Q: What does PBEsol give for IrRu$_{5}$CrTi (Amm2) (at 16 GPa)?
A: The mean atomic volume is 13 Å³ per atom.

In the lab, KTe (P63/mmc) shows a volume of 42.70 Å³/atom (diffraction).
Q: What does PBEsol give for KTe (Pbam)?
A: The mean atomic volume is 34 Å³ per atom.

Task: estimate the PBEsol result for V$_{3}$HfCN$_{3}$ (Amm2).
Answer: mean atomic volume 9 Å³ per atom

Task: estimate the HSEsol result for CuMoNbTi (F$\bar{4}$3m) (-0.5% biaxial strain in the (001) plane).
Answer: mean atomic volume 15 Å³ per atom

Q: What does PET-MAD-S 1.6 (machine-learned potential) give for CoGe$_{2}$ (Cmce) (-1.5% biaxial strain in the (100) plane)?
A: The mean atomic volume is 14 Å³ per atom.

Task: estimate the BLYP result for GaAl$_{2}$In$_{3}$P$_{6}$ (C2/m).
Answer: mean atomic volume 20 Å³ per atom

Task: estimate the PET-MAD-S 1.6 (machine-learned potential) result for TiCu$_{2}$Ag$_{2}$Te$_{4}$ (I$\bar{4}$2m) (-1.5% biaxial strain in the (001) plane).
Answer: mean atomic volume 26 Å³ per atom

Task: estimate the PET-OMat-S+D3(BJ) (machine-learned potential) result for ordered SiSe$_{0.5}$S$_{1.5}$ (P$\bar{3}$m1).
Answer: mean atomic volume 19 Å³ per atom